First-principles data

crystal	symmetry	system	experiment	theory	theoretical E_g [eV]
trigonal PbZnTe2	P3m1	at the lattice parameters of HgZnTe2	-	HSE	0.43
tetragonal CsKTl2Se4	I4	-	-	r²SCANh	1.96
tetragonal Mg5Pd4Pt	P4/mmm	-	-	rVV10	0.00
tetragonal ScAgIn2	P4/mmm	ordered P4/mmm structure with 33% unlike-atom pairs	-	GGA-PBEsol	0.00
MgTl2HfTe4	I-42m	-	-	HSE	1.64
orthorhombic GdPdAl	Pnma	-	-	r²SCAN	0.00
2H-YCuO2	P63/mmc	+2.4% biaxial strain in the (10-10) plane	unstrained YCuO2 (phase not stated): optical gap 3.5 eV	HSE	3.93
triclinic Fe2As2N3Br3	P1	-	-	LDA	0.19
orthorhombic V2MoC2	Cmc21	at the lattice parameters of V2CrC2	-	r²SCAN	0.00
orthorhombic Mg3LaY2Ag3	Amm2	-	-	PBEsol+SOC	0.00
rhombohedral Sb2SSe2	R3m	-	Sb2SSe2 (alloy, Pnma): band gap 1.25 eV (nanostructure, optical absorption)	r²SCAN+rVV10	0.51
monoclinic Cd3Be2STe4	Cm	strained +4.5% in shear between [010] and [100]	-	HISS	2.31
monoclinic potassium tetratitanate	C2/m	-1.2% uniaxial deformation along [010]	unstrained K2Ti4O9 (C2/m): band gap 3.54 eV (optical absorption edge)	DD-RSH-CAM	6.67
trigonal Hf2Sn2S5Se3	P3m1	-	-	PBE0-1/3	2.52
monoclinic MnRu2Co3	C2/m	-	-	HISS	0.00
Pt5Ga3	Pbam	-3% uniaxial strain along [001]	-	rVV10	0.00
tetragonal AlTiPt6	P4/mmm	-	-	r²SCAN	0.00
orthorhombic MnCd7SeTe7	Pmm2	-	-	HSE	1.49
HfGaIr2	Fm-3m	-	-	HSE	0.00
Tl2BaCd2Se4	C2/m	on the lattice of Cs2BaCd2Se4	-	B3LYP	2.72
monoclinic Mg2Pd5Ag3Au2	Cm	at 5 GPa	-	WC	0.00
orthorhombic silicon disulfide	Ibam	+2% strain along the [001] axis, no transverse cell relaxation	-	HSE06+D3	4.10
monoclinic CuSnO2	C2/m	(010)-plane biaxial strain: -4.5%	-	HSE06+D3(BJ)	1.79
tetragonal B2Sb3N4P	I-4m2	-	-	HSE12s	0.00